Relaxed structures from a DFT study of Co on Zr's site in PbZrO3 (Pbam)

They can include metastable forms and reference structures, such as a clean host or a free molecule. Learned potentials proposed many of the starting structures, and made any amorphous part.

A periodic cell (CoO96Pb32Zr31, charge +1, atomic moments summing to 1.9 μB), relaxed in r2SCAN with forces of up to 0.11 eV/Å left:
160
Lattice="0 11.8259 -8.2202 0 -11.8259 -8.2202 -11.8314 0 -8.2202" pbc="T T T"
O -8.859 0.035 -22.421
O -11.739 0.18 -22.271
O -10.516 -1.804 -20.56
Pb -10.658 1.475 -20.508
O -5.921 0.02 -18.885
O -11.781 0.061 -18.901
O -8.868 0.034 -18.667
O -11.8 5.939 -18.661
O -11.807 -5.906 -18.609
Zr -10.377 -7.382 -18.462
Zr -10.263 -1.466 -18.475
Zr -7.429 1.476 -18.497
Zr -10.387 4.453 -18.507
O -8.649 3.153 -18.392
O -9.039 -3.069 -18.29
O -11.617 2.835 -18.308
O -6.092 -2.802 -18.244
O -5.685 2.829 -18.243
Pb -7.131 -1.522 -16.456
Pb -4.698 1.534 -16.454
Pb -7.644 4.422 -16.452
O -10.064 4.72 -16.456
Pb -10.039 7.443 -16.462
Pb -10.595 -10.302 -16.418
O -7.679 -4.781 -16.438
O -10.64 -1.109 -16.439
O -4.752 -1.116 -16.434
O -7.096 1.18 -16.441
Pb -10.618 1.522 -16.425
O -7.668 7.017 -16.428
Pb -7.671 -7.39 -16.342
O -10.06 -7.063 -16.319
Pb -10.085 -4.507 -16.335
O -6.089 -2.837 -14.656
O -9.019 8.792 -14.656
O -11.391 -8.594 -14.592
O -9.029 -3.089 -14.638
O -3.137 -3.073 -14.633
O -0.187 -2.758 -14.648
O -11.618 2.814 -14.596
O -5.681 2.819 -14.615
O -8.654 3.13 -14.588
O -2.655 3.143 -14.571
O -8.735 -8.594 -14.483
Zr -7.447 -10.35 -14.371
Zr -4.48 -7.353 -14.378
Co -10.261 -7.324 -14.386
Zr -7.318 -4.406 -14.375
Zr -10.269 -1.481 -14.366
Zr -4.404 -1.489 -14.378
Zr -7.445 1.48 -14.373
Zr -4.45 4.448 -14.377
Zr -10.393 4.453 -14.365
Zr -7.314 7.38 -14.382
Zr -10.282 10.382 -14.384
O -11.647 -5.926 -14.27
O -5.932 -5.919 -14.274
Zr -1.604 1.38 -14.342
O -8.994 -5.956 -14.164
O -8.883 0.027 -14.233
O -2.995 0.008 -14.234
O -11.813 5.93 -14.24
O -5.874 5.919 -14.235
O -2.944 -5.88 -14.005
O -5.943 -0.016 -13.981
O -8.866 5.932 -14.013
O -2.898 5.932 -14.02
O -10.214 -7.5 -12.455
Pb -7.752 -7.48 -12.397
Pb -10.137 -4.684 -12.38
Pb -1.71 4.401 -12.36
Pb -4.053 7.374 -12.357
Pb -4.736 -10.347 -12.337
O -7.202 -9.927 -12.331
O -4.264 -7.726 -12.325
Pb -1.78 -7.392 -12.322
Pb -4.1 -4.448 -12.313
O -7.54 -4.164 -12.345
O -1.596 -4.04 -12.33
O -10.517 -1.826 -12.319
O -4.598 -1.832 -12.322
Pb -7.063 -1.424 -12.275
Pb -10.663 1.48 -12.305
Pb -4.778 1.5 -12.278
O -7.232 1.865 -12.321
O -1.298 1.895 -12.345
O -10.215 4.109 -12.297
O -4.24 4.099 -12.329
Pb -7.698 4.453 -12.316
Pb -10.002 7.386 -12.292
O -7.537 7.737 -12.328
O -4.588 10.027 -12.332
Pb -7.052 10.351 -12.344
Pb -1.122 -1.557 -12.219
O -2.935 -5.872 -10.669
O -8.913 -5.843 -10.575
O -5.935 -0.004 -10.638
O -8.873 5.924 -10.608
O -2.947 5.954 -10.641
O -5.876 -5.892 -10.357
O -2.941 0.005 -10.434
O -8.902 0.066 -10.423
O -5.898 5.921 -10.439
Zr -1.517 -10.346 -10.267
Zr -4.462 -7.363 -10.263
Zr -7.331 -4.451 -10.301
Zr -1.4 -4.452 -10.267
Zr -10.267 -1.465 -10.281
Zr -4.366 -1.468 -10.259
Zr -7.448 1.506 -10.258
Zr -1.523 1.471 -10.276
Zr -4.466 4.466 -10.281
Zr -7.324 7.387 -10.259
Zr -1.401 7.376 -10.275
Zr -4.37 10.374 -10.272
O -0.23 -2.735 -10.101
O -5.676 2.805 -10.066
O -2.699 -8.673 -10.05
O -3.132 -3.086 -10.023
O -6.096 -2.812 -10.023
O -11.57 2.786 -10.043
O -8.659 3.136 -10.017
O -2.733 3.113 -10.031
O -3.102 8.781 -10.045
O -0.15 9.017 -9.979
O -8.978 -3.006 -9.928
Pb -1.192 10.275 -8.258
O -1.126 -10.502 -8.162
Pb -1.656 -7.476 -8.186
O -4.067 -7.061 -8.208
O -1.718 -4.77 -8.216
Pb -4.126 -4.393 -8.194
Pb -7.127 -1.552 -8.225
Pb -1.2 -1.541 -8.165
O -4.711 -1.128 -8.212
O -10.643 -1.032 -8.22
O -7.127 1.227 -8.202
O -1.157 1.174 -8.224
Pb -4.697 1.552 -8.194
Pb -1.724 4.371 -8.207
O -4.106 4.785 -8.22
O -1.754 7.083 -8.215
Pb -4.148 7.438 -8.232
O -3.069 -3.073 -6.387
O -6.073 -2.817 -6.407
O -0.134 -2.845 -6.433
O -5.736 2.859 -6.399
O -2.758 3.101 -6.409
Zr -1.323 -4.509 -6.161
Zr -4.348 -1.477 -6.167
Zr -1.399 7.393 -6.164
Zr -1.523 1.467 -6.149
O -2.973 0.031 -6.021
O -5.935 0.042 -5.8
O -0.013 -0.022 -5.796
O -1.524 -4.089 -4.118
Pb -1.124 -1.488 -4.107
O -1.328 1.842 -4.097
O -0.02 -0.003 -2.408
O -2.977 0.057 -2.143

A periodic cell (CoO96Pb32Zr31, charge +3, atomic moments summing to 1.9 μB), relaxed in r2SCAN:
160
Lattice="0 11.8259 -8.2202 0 -11.8259 -8.2202 -11.8314 0 -8.2202" pbc="T T T"
O -8.9 0.054 -22.412
O -11.728 0.2 -22.128
Pb -11.039 1.769 -20.656
O -10.135 3.802 -20.691
O -10.487 -1.902 -20.56
O -11.602 0.238 -19.123
O -5.859 0.037 -18.89
O -11.768 5.932 -18.711
O -11.756 -5.829 -18.586
O -8.729 -0.112 -18.627
Zr -10.413 -7.39 -18.452
Zr -10.26 -1.454 -18.521
Zr -7.45 1.491 -18.505
O -11.643 2.845 -18.502
Zr -10.359 4.462 -18.438
O -11.649 -9.001 -18.263
O -9.151 -3.152 -18.281
O -6.175 -2.761 -18.328
O -5.726 2.842 -18.241
O -8.711 3.065 -18.238
Pb -7.152 -1.469 -16.466
O -4.752 -1.189 -16.453
O -10.674 -1.073 -16.486
Pb -4.712 1.55 -16.454
O -10.119 4.733 -16.45
O -7.726 7.02 -16.461
Pb -10.546 -10.238 -16.377
Pb -7.724 -7.415 -16.362
O -7.703 -4.774 -16.432
Pb -10.119 -4.508 -16.363
O -7.088 1.119 -16.445
Pb -10.562 1.508 -16.412
Pb -7.632 4.381 -16.364
Pb -10.088 7.488 -16.403
O -10.119 -7.155 -16.264
O -5.734 2.845 -14.66
O -2.788 3.068 -14.705
O -9.048 8.779 -14.658
O -8.758 -8.696 -14.597
O -9.09 -3.149 -14.628
O -3.159 -3.1 -14.613
O -6.108 -2.845 -14.613
O -0.225 -2.724 -14.598
O -11.609 2.773 -14.587
O -8.706 3.078 -14.633
O -11.407 -9 -14.499
Zr -7.463 -10.361 -14.362
Zr -4.499 -7.358 -14.389
Zr -7.33 -4.412 -14.395
Zr -10.315 -1.496 -14.392
Zr -4.411 -1.495 -14.382
Zr -1.657 1.435 -14.449
Zr -7.461 1.461 -14.383
Zr -10.421 4.457 -14.351
Zr -4.484 4.469 -14.388
Zr -7.34 7.383 -14.383
Zr -10.278 10.385 -14.361
Co -10.259 -7.5 -14.345
O -8.9 -0.001 -14.281
O -2.962 -0.025 -14.282
O -5.904 5.923 -14.283
O -5.942 -5.917 -14.23
O -11.538 -6.383 -14.123
O -2.817 5.825 -14.091
O -8.864 5.881 -14.054
O -8.94 -6.085 -14.039
O -2.94 -5.901 -14.023
O -5.928 -0.005 -14.004
Pb -7.671 -7.385 -12.422
Pb -1.8 -7.358 -12.359
Pb -10.069 -4.512 -12.424
O -7.62 -4.137 -12.358
Pb -10.672 1.481 -12.36
O -1.432 1.928 -12.382
Pb -1.749 4.56 -12.364
Pb -4.743 -10.329 -12.324
O -7.225 -9.974 -12.328
O -4.272 -7.727 -12.337
Pb -4.117 -4.425 -12.311
O -1.603 -4.046 -12.333
O -10.498 -1.864 -12.344
O -4.573 -1.83 -12.327
Pb -1.157 -1.553 -12.293
Pb -7.083 -1.425 -12.278
Pb -4.8 1.502 -12.334
O -7.242 1.847 -12.335
O -10.222 4.109 -12.286
O -4.252 4.102 -12.346
Pb -7.729 4.47 -12.314
Pb -10.043 7.41 -12.255
O -7.576 7.709 -12.33
O -4.596 9.987 -12.343
Pb -7.094 10.366 -12.237
Pb -4.193 7.446 -12.128
O -8.889 -5.98 -10.772
O -2.905 -5.908 -10.666
O -11.823 -0.004 -10.682
O -5.886 0.02 -10.655
O -2.884 5.858 -10.654
O -8.83 5.852 -10.552
O -8.829 -0.038 -10.466
O -5.815 6.025 -10.467
O -5.861 -5.849 -10.384
O -2.819 -0.089 -10.423
Zr -1.514 -10.324 -10.272
Zr -4.476 -7.372 -10.28
Zr -7.373 -4.453 -10.298
Zr -1.418 -4.429 -10.264
Zr -10.283 -1.462 -10.284
Zr -4.362 -1.453 -10.277
Zr -7.465 1.488 -10.265
Zr -1.574 1.513 -10.26
Zr -4.49 4.451 -10.291
Zr -7.354 7.383 -10.254
Zr -1.374 7.366 -10.297
Zr -4.373 10.395 -10.277
O -3.219 8.648 -10.169
O -6.129 -2.83 -10.058
O -0.298 -2.641 -10.125
O -5.745 2.85 -10.064
O -2.772 -8.731 -10.013
O -9.09 -3.122 -10.022
O -3.193 -3.134 -10.048
O -2.818 3.047 -9.984
O -8.732 3.068 -9.995
O -0.212 9.038 -10.037
Pb -4.294 -4.411 -8.322
O -1.117 1.162 -8.27
Pb -1.201 10.294 -8.254
O -1.119 -10.65 -8.196
Pb -1.728 -7.385 -8.199
O -4.116 -6.997 -8.235
O -1.725 -4.779 -8.23
Pb -7.14 -1.537 -8.237
Pb -1.227 -1.492 -8.195
O -10.658 -1.122 -8.209
O -4.745 -1.131 -8.238
O -7.127 1.179 -8.212
Pb -4.736 1.554 -8.203
Pb -1.766 4.436 -8.197
O -4.128 4.819 -8.229
O -1.773 7.093 -8.237
Pb -4.166 7.443 -8.212
O -0.115 -2.929 -6.493
O -6.09 -2.841 -6.467
O -3.122 -3.049 -6.429
O -5.758 2.861 -6.412
O -2.765 3.106 -6.431
Zr -1.606 -4.302 -6.191
Zr -4.434 -1.422 -6.164
Zr -1.538 1.474 -6.168
Zr -1.422 7.407 -6.168
O -2.985 0.027 -6.064
O -0.018 5.915 -6.037
O -0.037 -0.056 -5.808
O -5.935 0.027 -5.809
O -1.539 -4.157 -4.137
O -1.347 1.811 -4.12
Pb -1.157 -1.409 -4.048
O -2.904 -0.026 -2.187

A periodic cell (CoO48Pb16Zr15, charge +3, atomic moments summing to 1.9 μB), relaxed in r2SCAN with forces of up to 0.28 eV/Å left:
80
Lattice="-5.9157 0 8.2202 5.9157 0 8.2202 0 11.8259 0" pbc="T T T"
O 0.388 3.494 1.692
O -0.255 9.103 1.79
O 0.455 6.227 1.882
Zr -1.439 7.436 2.013
Zr 1.454 10.391 2.029
O 0.107 0.26 2.325
O 1.57 4.359 3.925
Pb -1.7 4.385 3.966
O -1.368 1.868 4.095
Pb 1.775 7.253 4.104
O -1.633 7.754 4.126
O 1.276 10.058 4.082
Pb 1.14 1.475 4.161
Pb -1.199 10.224 4.239
O 0.072 0.121 5.825
O -2.813 5.789 5.807
O 3.021 5.894 5.846
O -2.859 11.639 6.049
Zr -1.59 1.44 6.143
Zr 1.444 4.437 6.094
O 0.14 6.059 6.063
O 3.007 11.774 6.051
Zr 4.384 1.472 6.171
O 3.084 3.072 6.248
Zr -1.413 7.299 6.181
Zr -4.451 10.326 6.216
Zr 1.521 10.348 6.17
O 0.096 2.906 6.332
O -0.374 9.124 6.299
O 2.711 8.706 6.37
O -2.903 2.985 6.569
O -3.461 8.453 6.688
Pb 1.144 1.493 8.125
Pb 1.761 7.351 8.14
O -1.211 1.181 8.219
Pb -1.649 4.288 8.241
Pb 4.237 4.325 8.168
O 1.764 4.705 8.167
O -1.756 6.997 8.249
O 4.156 7.098 8.211
Pb -1.282 10.331 8.222
Pb 4.602 10.271 8.18
O 1.124 10.653 8.223
O -4.808 10.792 8.21
O 4.693 1.346 8.265
Pb -4.736 1.577 8.302
O -3.994 5.011 8.325
Pb -4.025 7.183 8.425
O -3.304 8.603 9.907
O 0.158 2.848 10.048
O 2.787 8.717 10.043
O 3.23 3.127 10.092
O -2.872 3.187 10.105
O -0.24 9.006 10.057
Zr 1.476 4.4 10.236
Co -4.284 4.622 10.207
Zr 4.242 1.343 10.305
Zr -1.561 1.433 10.288
Zr -1.319 7.331 10.307
Zr 1.468 10.269 10.293
O 0.123 5.95 10.413
O -2.939 11.772 10.383
O 2.855 11.809 10.428
O -2.92 5.828 10.544
O 3.096 5.87 10.59
O -0.032 0.018 10.658
Pb -1.867 4.305 12.242
Pb 1.127 1.407 12.264
O -1.329 1.84 12.326
O 1.657 4.125 12.331
O -1.625 7.695 12.305
Pb 1.799 7.287 12.369
O 1.332 9.931 12.366
Pb -1.225 10.308 12.438
O 0.04 0.048 14.011
Zr 1.478 4.409 14.324
O 0.217 6.076 14.421
Zr -1.397 7.338 14.381
O -0.348 9.125 14.58
O 0.122 2.927 14.692

A periodic cell (CoO48Pb16Zr15, charge -3, atomic moments summing to 2.1 μB), relaxed in r2SCAN with forces of up to 0.13 eV/Å left:
80
Lattice="-5.9157 0 8.2202 5.9157 0 8.2202 0 11.8259 0" pbc="T T T"
O -0.267 9.134 1.823
O 0.243 2.658 1.952
Co 0.752 4.512 2.197
O 0.222 6.377 2.156
O 0.003 0.008 2.491
Pb 1.191 1.633 3.925
Pb -1.524 4.423 3.869
Pb 1.731 7.344 3.914
O -1.312 1.89 4.135
O -1.626 7.733 4.122
O 1.3 9.984 4.128
O 1.554 4.149 4.156
Pb -1.145 10.406 4.159
O -0.009 0.001 5.832
O -2.988 5.966 5.922
O 2.945 5.952 5.9
O -2.931 0.019 5.991
O 3.025 11.804 6.048
O 0.019 5.958 6.05
Zr 1.55 10.403 6.147
Zr -1.514 1.514 6.174
Zr 4.392 1.523 6.175
Zr 1.422 4.485 6.184
Zr -1.436 7.376 6.208
O -3.115 8.784 6.225
Zr -4.345 10.383 6.207
O 3.083 3.061 6.431
O -0.154 9.014 6.414
O 0.154 2.865 6.479
O -2.851 3.025 6.51
O 2.819 8.806 6.471
Pb 1.748 7.442 8.119
Pb 4.703 10.338 8.149
O -1.155 1.097 8.233
O 4.698 1.18 8.237
Pb 1.22 1.601 8.201
Pb 4.173 4.457 8.236
O -4.275 4.657 8.218
O 4.166 7.059 8.226
O -1.69 7.269 8.239
Pb -1.194 10.27 8.154
O -4.704 10.674 8.227
O 1.17 10.707 8.226
Pb -4.594 1.844 8.288
O 1.824 4.78 8.252
Pb -1.972 4.407 8.407
Pb -4.265 7.086 8.54
O 0.219 2.853 9.997
O 2.727 8.744 10.001
O -2.686 3.014 10.101
O 3.189 3.111 10.111
O -0.226 9.128 10.056
O -3.205 8.719 10.201
Zr -1.471 1.399 10.286
Zr 4.385 1.443 10.261
Zr 1.437 4.482 10.318
Zr -1.361 7.425 10.285
Zr 4.428 7.482 10.284
Zr -4.396 10.369 10.27
Zr 1.527 10.382 10.281
O 0.074 5.991 10.382
O -2.941 11.816 10.434
O -2.899 6.003 10.464
O 2.999 11.787 10.465
O 3.074 5.864 10.614
O 0.092 0.063 10.701
Pb -2.072 4.369 12.005
O -1.303 1.833 12.34
O 1.527 4.096 12.33
O -1.554 7.742 12.338
O 1.31 9.987 12.334
Pb 1.176 1.503 12.407
Pb -1.123 10.325 12.429
Pb 1.827 7.467 12.51
O 0.023 0.025 14.011
Zr 1.435 4.486 14.345
O 0.051 5.994 14.302
Zr -1.441 7.363 14.361
O 0.159 2.849 14.634
O -0.217 9.069 14.565

A periodic cell (CoO96Pb32Zr31, charge -3, atomic moments summing to 2.1 μB), relaxed in r2SCAN:
160
Lattice="0 11.8259 -8.2202 0 -11.8259 -8.2202 -11.8314 0 -8.2202" pbc="T T T"
O -8.919 -0.01 -22.461
Pb -10.633 1.616 -20.781
O -10.562 -1.837 -20.558
O -10.311 4.074 -20.504
O -5.903 0.007 -18.86
O -8.832 -0.053 -18.602
Zr -10.438 -7.375 -18.502
Zr -7.377 -4.46 -18.454
O -9.063 -3.086 -18.459
Zr -10.3 -1.475 -18.481
Zr -7.479 1.468 -18.504
Zr -10.416 4.463 -18.483
O -11.674 -8.996 -18.26
O -6.137 -2.783 -18.309
O -5.754 2.822 -18.23
O -8.769 3.021 -18.172
O -11.718 2.87 -18.148
O -10.18 -7.077 -16.47
Pb -7.148 -1.528 -16.471
Pb -4.735 1.526 -16.453
Pb -10.087 7.444 -16.464
Pb -10.583 -10.174 -16.383
O -7.657 -4.625 -16.428
O -10.648 -1.151 -16.432
O -4.763 -1.145 -16.44
O -7.083 1.1 -16.432
O -1.227 1.169 -16.439
Pb -10.616 1.572 -16.442
Pb -7.689 4.396 -16.449
O -10.058 4.804 -16.409
O -7.707 7.057 -16.432
Pb -7.904 -7.445 -16.261
Pb -10.218 -4.683 -16.129
O -11.659 2.843 -14.653
O -5.716 2.82 -14.655
O -8.703 3.064 -14.672
O -8.631 -8.835 -14.562
O -3.177 -3.111 -14.608
O -6.156 -2.729 -14.599
O -9.076 8.72 -14.602
O -11.589 -9.212 -14.528
O -9.122 -3.106 -14.475
O -2.715 3.128 -14.541
Zr -4.509 -7.389 -14.385
Zr -7.306 -4.426 -14.374
Zr -10.318 -1.457 -14.382
Zr -4.399 -1.487 -14.379
Zr -1.555 1.41 -14.403
Zr -7.456 1.472 -14.378
Zr -4.48 4.448 -14.359
Zr -10.41 4.463 -14.361
Zr -7.339 7.372 -14.388
Zr -10.324 10.34 -14.391
Co -11.014 -7.349 -14.288
O -11.655 -5.49 -14.284
O -5.878 5.935 -14.276
O -5.877 -5.874 -14.24
O -8.867 -0.005 -14.212
O -3.014 0.007 -14.203
O -8.855 -5.833 -14.143
O -2.959 -5.93 -13.989
O -0.078 -0.079 -14.019
O -5.915 0.024 -13.967
O -11.811 0.051 -13.969
O -8.833 5.873 -14.009
O -2.905 5.899 -14.03
Pb -7.995 -7.475 -12.654
Pb -1.455 4.383 -12.637
Pb -10.116 -4.513 -12.531
Pb -4.783 -10.347 -12.328
O -7.259 -10.04 -12.319
O -4.29 -7.747 -12.318
Pb -1.816 -7.367 -12.315
Pb -4.134 -4.454 -12.329
O -7.471 -4.086 -12.321
O -1.643 -4.078 -12.331
O -4.607 -1.855 -12.323
O -10.56 -1.835 -12.316
Pb -7.098 -1.468 -12.341
Pb -1.155 -1.444 -12.268
Pb -10.664 1.463 -12.298
Pb -4.777 1.471 -12.324
O -7.255 1.862 -12.327
O -1.308 1.865 -12.325
O -10.18 4.046 -12.335
O -4.448 4.119 -12.328
Pb -7.699 4.494 -12.301
Pb -4.147 7.313 -12.265
Pb -10.01 7.466 -12.253
O -7.502 7.715 -12.345
O -4.586 9.954 -12.327
Pb -7.072 10.272 -12.228
O -2.963 -5.916 -10.659
O -5.926 0 -10.674
O -8.862 5.889 -10.651
O -8.89 -5.918 -10.579
O -0.041 -0.023 -10.599
O -0.02 -5.906 -10.461
O -8.872 -0.006 -10.466
O -3.042 5.985 -10.541
O -2.973 0.009 -10.426
O -5.913 5.936 -10.427
O -0.03 5.91 -10.412
Zr -1.543 -10.345 -10.271
Zr -4.509 -7.383 -10.273
O -5.856 -5.858 -10.334
Zr -7.374 -4.486 -10.312
Zr -1.432 -4.434 -10.278
Zr -10.295 -1.467 -10.279
Zr -4.398 -1.458 -10.276
Zr -7.465 1.487 -10.264
Zr -1.518 1.483 -10.287
Zr -4.485 4.439 -10.302
Zr -1.436 7.365 -10.283
Zr -4.371 10.365 -10.28
O -0.215 -2.811 -10.06
O -2.783 -8.728 -10.041
O -3.171 -3.101 -10.037
O -9.017 -3.036 -9.973
O -6.105 -2.83 -9.994
O -5.743 2.803 -10.022
O -8.737 3.059 -9.988
O -3.15 8.754 -10.02
O -0.199 9.002 -10.005
O -2.849 3.033 -9.936
Pb -4.235 -4.406 -8.271
Pb -7.157 -1.592 -8.266
Pb -1.238 -1.459 -8.268
Pb -4.675 1.56 -8.256
Pb -4.16 7.369 -8.273
Pb -1.727 -7.405 -8.208
O -4.11 -7.074 -8.215
O -1.772 -4.794 -8.235
O -10.664 -1.135 -8.222
O -4.742 -1.117 -8.225
O -7.099 1.106 -8.227
O -1.201 1.114 -8.204
Pb -1.749 4.356 -8.243
O -4.166 4.779 -8.199
O -1.79 7.066 -8.21
Pb -1.2 10.271 -8.226
O -3.188 -3.078 -6.478
O -0.188 8.967 -6.455
O -6.108 -2.826 -6.448
O -0.284 -2.682 -6.381
O -5.705 2.785 -6.37
O -2.778 3.088 -6.416
Zr -1.501 -4.347 -6.174
Zr -4.403 -1.463 -6.168
Zr -7.421 1.373 -6.179
Zr -1.537 1.475 -6.155
Zr -1.434 7.371 -6.156
O -2.942 -0.018 -6.008
O -0.012 5.907 -6.001
O -5.894 -0.024 -5.743
O -1.669 -4.064 -4.097
Pb -1.17 -1.436 -4.113
O -1.342 1.847 -4.107
O -0.018 0.006 -2.434
O -2.966 0.008 -2.216

A periodic cell (CoO96Pb32Zr31, charge -3, atomic moments summing to 2.1 μB), relaxed in r2SCAN:
160
Lattice="0 11.8259 -8.2202 0 -11.8259 -8.2202 -11.8314 0 -8.2202" pbc="T T T"
O -8.91 -0.006 -22.464
Pb -10.589 1.672 -20.83
O -10.559 -1.826 -20.558
O -10.315 4.088 -20.506
O -5.912 -0.003 -18.852
O -8.839 -0.042 -18.588
Zr -10.433 -7.373 -18.497
Zr -10.291 -1.472 -18.493
Zr -7.48 1.472 -18.503
Zr -10.417 4.468 -18.482
O -9.06 -3.089 -18.425
O -11.671 -8.992 -18.25
O -6.11 -2.805 -18.28
O -5.74 2.813 -18.245
O -8.767 3.026 -18.173
O -11.709 2.869 -18.148
O -10.178 -7.036 -16.466
Pb -7.137 -1.517 -16.484
Pb -4.723 1.526 -16.457
Pb -7.684 4.408 -16.463
Pb -10.082 7.45 -16.462
Pb -10.595 -10.199 -16.406
O -7.695 -4.651 -16.43
O -10.637 -1.154 -16.432
O -4.756 -1.119 -16.439
O -7.072 1.111 -16.43
O -1.227 1.177 -16.443
Pb -10.614 1.573 -16.448
O -10.051 4.806 -16.408
O -7.7 7.048 -16.427
Pb -7.918 -7.42 -16.226
Pb -10.21 -4.609 -16.232
O -11.653 2.846 -14.65
O -8.692 3.078 -14.661
O -3.172 -3.101 -14.611
O -6.154 -2.73 -14.616
O -5.708 2.822 -14.649
O -9.068 8.728 -14.607
O -11.58 -9.205 -14.535
O -8.647 -8.836 -14.529
O -9.144 -3.129 -14.487
O -2.7 3.139 -14.536
Zr -4.504 -7.386 -14.387
Zr -7.309 -4.424 -14.374
Zr -4.402 -1.478 -14.381
Zr -10.314 -1.448 -14.385
Zr -1.552 1.411 -14.406
Zr -7.447 1.481 -14.376
Zr -4.474 4.445 -14.365
Zr -10.404 4.463 -14.362
Zr -7.334 7.376 -14.389
Zr -10.316 10.348 -14.392
Co -10.99 -7.33 -14.331
O -5.865 -5.861 -14.25
O -11.634 -5.469 -14.3
O -5.869 5.941 -14.27
O -8.858 -0.003 -14.222
O -3.014 0.015 -14.201
O -8.818 -5.858 -14.099
O -2.955 -5.924 -13.989
O -0.079 -0.079 -14.037
O -5.918 0.024 -13.96
O -11.799 0.059 -13.97
O -8.838 5.889 -13.995
O -2.898 5.906 -14.028
Pb -1.445 4.389 -12.659
Pb -7.977 -7.462 -12.616
Pb -10.138 -4.532 -12.58
Pb -4.779 -10.335 -12.308
O -7.253 -10.056 -12.314
O -4.291 -7.739 -12.32
Pb -1.813 -7.368 -12.31
Pb -4.138 -4.454 -12.348
O -7.436 -4.074 -12.323
O -1.637 -4.069 -12.335
O -4.611 -1.853 -12.324
O -10.55 -1.825 -12.319
Pb -7.097 -1.453 -12.339
Pb -1.148 -1.429 -12.288
Pb -10.661 1.466 -12.301
Pb -4.771 1.483 -12.303
O -7.258 1.864 -12.324
O -1.297 1.861 -12.331
O -10.185 4.052 -12.332
O -4.431 4.132 -12.33
Pb -7.697 4.489 -12.299
Pb -4.129 7.303 -12.304
Pb -10.006 7.443 -12.273
O -7.5 7.724 -12.34
O -4.585 9.959 -12.325
Pb -7.06 10.303 -12.263
O -2.971 -5.907 -10.661
O -5.937 -0.006 -10.671
O -8.874 5.903 -10.661
O -8.878 -5.925 -10.575
O -0.074 -0.058 -10.56
O -0.029 -5.914 -10.463
O -8.876 0.006 -10.454
O -3.047 6.006 -10.538
O -2.994 0.04 -10.428
O -5.931 5.917 -10.421
O -0.031 5.908 -10.4
Zr -1.544 -10.344 -10.276
Zr -4.508 -7.377 -10.274
O -5.861 -5.859 -10.329
Zr -7.376 -4.476 -10.318
Zr -1.433 -4.428 -10.289
Zr -10.294 -1.469 -10.284
Zr -4.395 -1.453 -10.278
Zr -7.468 1.496 -10.261
Zr -1.509 1.495 -10.297
Zr -4.478 4.45 -10.304
Zr -1.431 7.375 -10.287
Zr -4.368 10.363 -10.281
Zr -7.365 7.371 -10.242
O -2.773 -8.715 -10.055
O -3.151 -3.08 -10.027
O -8.999 -3.023 -9.959
O -6.087 -2.837 -9.974
O -0.186 -2.84 -10.044
O -5.723 2.795 -10.045
O -8.734 3.072 -9.986
O -3.116 8.782 -9.996
O -0.175 8.995 -9.992
O -2.839 3.045 -9.94
Pb -4.232 -4.398 -8.282
Pb -7.155 -1.583 -8.266
Pb -1.22 -1.438 -8.307
Pb -4.666 1.563 -8.269
Pb -4.155 7.379 -8.277
Pb -1.712 -7.399 -8.219
O -4.109 -7.076 -8.217
O -1.773 -4.796 -8.237
O -10.656 -1.125 -8.222
O -4.733 -1.104 -8.222
O -7.093 1.122 -8.226
O -1.201 1.128 -8.202
Pb -1.746 4.364 -8.247
O -4.16 4.777 -8.201
O -1.784 7.064 -8.21
Pb -1.195 10.27 -8.233
O -3.194 -3.083 -6.467
O -0.176 8.967 -6.464
O -6.109 -2.819 -6.44
O -0.293 -2.663 -6.372
O -5.707 2.791 -6.365
O -2.776 3.091 -6.411
Zr -1.488 -4.339 -6.191
Zr -4.393 -1.456 -6.171
Zr -7.414 1.389 -6.18
Zr -1.532 1.482 -6.157
Zr -1.428 7.374 -6.159
O -2.929 -0.019 -5.997
O -0.005 5.911 -5.993
O -5.895 -0.026 -5.739
O -1.655 -4.061 -4.102
Pb -1.163 -1.436 -4.138
O -1.326 1.853 -4.106
O -0.014 0.014 -2.425
O -2.982 0.03 -2.215

A periodic cell (CoO48Pb16Zr15, charge -3, atomic moments summing to 2.1 μB), relaxed in r2SCAN with forces of up to 0.15 eV/Å left:
80
Lattice="-5.9157 0 8.2202 5.9157 0 8.2202 0 11.8259 0" pbc="T T T"
O -0.186 9.024 1.788
O 0.169 2.688 1.904
Co 1.439 4.442 2.038
Zr -1.459 7.408 2.07
O 0.051 6.105 2.23
O -0.045 11.778 2.424
Pb 1.179 1.755 3.805
Pb -1.721 4.503 4.049
Pb 1.529 7.07 3.992
O -1.338 1.814 4.105
O -1.597 7.74 4.122
O 1.281 9.974 4.112
Pb -1.141 10.422 4.086
O 1.589 4.18 4.183
O -2.916 5.873 5.743
O 2.94 5.956 5.838
O -0.077 11.728 5.868
O -2.987 0.021 5.979
O -0.001 5.91 5.993
O 2.99 11.803 6.029
Zr -1.512 1.462 6.142
Zr 1.544 10.371 6.118
Zr 4.375 1.486 6.161
Zr 1.432 4.434 6.202
Zr -1.453 7.376 6.216
Zr -4.363 10.351 6.217
O -3.137 8.728 6.254
O 0.179 2.815 6.441
O -2.775 3.055 6.385
O 3.127 3.078 6.452
O 2.831 8.798 6.479
O -0.122 8.928 6.483
O -4.155 4.659 8.13
O -1.183 1.126 8.223
O 4.722 1.157 8.203
Pb 1.223 1.542 8.208
O 1.821 4.796 8.247
O -1.771 7.041 8.221
O 4.17 7.034 8.22
Pb 1.749 7.473 8.157
Pb -1.171 10.289 8.157
Pb 4.715 10.293 8.207
O -4.711 10.693 8.22
O 1.183 10.723 8.215
Pb -4.66 1.756 8.299
Pb -1.855 4.33 8.29
Pb 4.201 4.415 8.281
Pb -4.297 7.042 8.605
O 0.199 2.813 10.015
O 3.137 3.076 10.006
O 2.754 8.745 10.01
O -0.165 9.02 9.952
O -2.74 3.024 10.103
O -3.092 8.783 10.07
Zr 4.366 1.454 10.246
Zr -1.504 1.409 10.279
Zr 1.41 4.456 10.283
Zr -1.405 7.419 10.292
Zr -4.37 10.334 10.273
Zr 1.519 10.36 10.271
O -2.993 0.022 10.429
O -0.016 5.894 10.395
O 2.944 11.801 10.436
O 3.007 5.867 10.634
O -2.988 6.043 10.556
O 0.012 11.816 10.669
Pb -1.994 4.376 12.071
O -1.323 1.837 12.333
O 1.661 4.041 12.295
O -1.445 7.747 12.329
O 1.291 9.967 12.327
Pb 1.18 1.459 12.396
Pb -1.142 10.311 12.431
Pb 1.803 7.471 12.46
O -0.001 11.821 13.985
Zr 1.428 4.457 14.33
O 0.068 5.978 14.27
Zr -1.446 7.36 14.349
O 0.188 2.817 14.582
O -0.223 9.062 14.591
